WZ gallium arsenide; DFT-PBE; volume 23.7 Å³ per atom [experimental value: GaAs (F-43m): volume = 22.59 Å³/atom (diffraction)]
HfTi2N3 in P-3m1; DFT-PBEsol; volume 10.0 Å³ per atom
Au in Im-3m; DFT (r2SCAN); volume 17.7 Å³ per atom [experimental value: Au (Fm-3m): volume = 16.88 Å³/atom (293 K, diffraction)]
cubic CsSnBr3 in Pm-3m; PET-OMat-S (machine-learned potential); volume 41.1 Å³ per atom
Co2PdPtCu4 in P4mm; MACE-MPA-0 (machine-learned potential); volume 12.8 Å³ per atom
K2TeOF4 in Cmcm, at 5 GPa; PET-OMAD-S (machine-learned potential); volume 15.3 Å³ per atom [experimental value: K2TeOF4 (Cmcm) at ambient pressure: volume = 17.95 Å³/atom (diffraction)]
In2GaAlSb4 in Cm; MACE-MPA-0 (machine-learned potential); volume 32.8 Å³ per atom
ZrTaCN in R3m, biaxial ε∥ = +3%, (0001) plane; PET-OMat-S (machine-learned potential); volume 12.2 Å³ per atom
ScAl3N4 in P3m1, under 4 GPa pressure; PET-OMAD-S (machine-learned potential); volume 11.1 Å³ per atom
ScTi3C4 in Cmmm, -3% biaxial strain in the (010) plane; GFN1-xTB (tight binding); volume 9.6 Å³ per atom
ZrTiNb2N4 in C2/m; MACE-MPA-0 (machine-learned potential); volume 11.0 Å³ per atom
BST50 in P4/mmm, ε_[001] = +0.8%, uniaxial; rigid-ion Morse (force field); volume 12.5 Å³ per atom
PbSi5 in C2/m, +3% biaxial strain in the (010) plane; PET-OMat-S (machine-learned potential); volume 24.3 Å³ per atom
Pd in Fm-3m; DFT-PBE; volume 15.3 Å³ per atom [experimental value: volume = 14.71 Å³/atom (diffraction)]
Pb3SeTe2 in P-3m1; PET-OMat-S (machine-learned potential); volume 33.5 Å³ per atom
Zn7S2Se5 in R3m, ε_[0001] = +2.25%, uniaxial; DFT (LDA); volume 21.1 Å³ per atom
In4C2Ge in R3m; DFT (LDA); volume 19.6 Å³ per atom
CdSn5O6 in Cm; r²SCAN+rVV10; volume 16.9 Å³ per atom
CaAgAs in P63/mmc; DFT-PBEsol; volume 21.6 Å³ per atom [experimental value: CaAgAs (P-62m): volume = 21.32 Å³/atom (diffraction)]
defect chalcopyrite cadmium gallium telluride; SevenNet-0 (machine-learned potential); volume 33.5 Å³ per atom [experimental value: volume = 31.32 Å³/atom (diffraction)]
HfZr2TiN4 in Pmm2, biaxial ε∥ = +1%, (001) plane; DFT (r2SCAN); volume 11.5 Å³ per atom
4H-germanium, biaxial ε∥ = -3%, (10-10) plane; PET-MAD-S 1.6 (machine-learned potential); volume 22.1 Å³ per atom [experimental value: unstrained Ge (Fd-3m): volume = 22.64 Å³/atom (298 K, diffraction)]
Mg2Ni3P in R-3m, ε_[0001] = +0.5%, uniaxial; DFT-PBEsol; volume 12.6 Å³ per atom
Pd8In3Sn in P-6m2, under 8 GPa pressure; DFT-PBE; volume 16.3 Å³ per atom